[r2SCAN meta-GGA] yttrium tantalate in Cmmm, #65: volume per atom = 13 Å3/atom [measured: YTaO4 (P2/c): volume 12.25 Å³/atom (diffraction)]
[DFT (PBEsol)] In2GaAl3P6 in Cm, +2% uniaxial strain along [010]: volume per atom = 22 Å3/atom
[optB88-vdW] Li3Ga2 in R-3m: volume per atom = 15 Å3/atom [measured: volume 15.30 Å³/atom (diffraction)]
[DFT (PBEsol)] LuTaO4 in P-4m2, at 5 GPa: volume per atom = 11 Å3/atom [measured: LuTaO4 (P2/c) at ambient pressure: volume 11.92 Å³/atom (diffraction)]
[LAK] Ti3Fe6Sn2C in P-3m1: volume per atom = 13 Å3/atom
[DFT (PBEsol)] HfZr2N3 in I4/mmm, #139, +1.6% [001] uniaxial strain: volume per atom = 12 Å3/atom
[MACE-MPA-0 (machine-learned potential)] KLaMoO4 in P4/nmm: volume per atom = 16 Å3/atom
[DFT (PBEsol)] ordered Sn0.8Ge0.2Se0.2Te0.8 in R3m, #160: volume per atom = 29 Å3/atom
[DFT (PBEsol)] LaAl2Ge2 in P-3m1, #164, +0.75% biaxial strain parallel to (0001): volume per atom = 22 Å3/atom [measured: unstrained LaAl2Ge2 (P-3m1): volume 22.43 Å³/atom (diffraction)]
[PBE+D3(BJ)] GaBNAs in P-6m2, #187, 1 GPa: volume per atom = 16 Å3/atom
[PBE+D3(BJ)] ordered SnSe1.5Te0.5 in P3m1, #156: volume per atom = 26 Å3/atom
[DFT (PBEsol)] AgCu4NiSn2 in R3m: volume per atom = 14 Å3/atom
[rVV10] ZrSnSe4 in P-3m1, #164: volume per atom = 27 Å3/atom
[MACE-MPA-0 (machine-learned potential)] Sc5C3N in P6_3mc, #186, 6 GPa: volume per atom = 14 Å3/atom
[PET-OMat-S (machine-learned potential)] ordered Ga0.5In0.5As0.5Sb0.5 in Pmm2, #25: volume per atom = 30 Å3/atom
[PET-MAD-S 1.6 (machine-learned potential)] Cd4TeSSe2 in P3m1: volume per atom = 29 Å3/atom
[r2SCAN meta-GGA] CuAl2-type dimolybdenum boride, -1% biaxial strain parallel to (001): volume per atom = 12 Å3/atom [measured: unstrained Mo2B (I4/mcm): volume 12.15 Å³/atom (diffraction)]
[r2SCAN meta-GGA] Hf2NbTi2C5 in Imm2, #44, -1% biaxial strain parallel to (001): volume per atom = 11 Å3/atom
[DFT (PBEsol)] Mg2AsI in P3m1, #156, -2.25% biaxial strain parallel to (10-10): volume per atom = 26 Å3/atom
[DFT (PBE)] NbMn2 in P6_3/mmc, #194, ferromagnetic configuration: volume per atom = 13 Å3/atom
[DFT (PBE)] SmPd2Ga2 in I4/mmm, -1.6% uniaxial strain along [100]: volume per atom = 20 Å3/atom [measured: unstrained SmPd2Ga2 (I4/mmm): volume 18.52 Å³/atom (298 K, diffraction)]
[MACE-MPA-0 (machine-learned potential)] Ga2AlN3 in Cm, #8: volume per atom = 11 Å3/atom
[DFT (PBEsol)] ordered CsSn0.5Ge0.5I3 in P4/mmm, #123: volume per atom = 43 Å3/atom
[DFT (PBEsol)] CsSn4As3 in P4/mmm, #123: volume per atom = 32 Å3/atom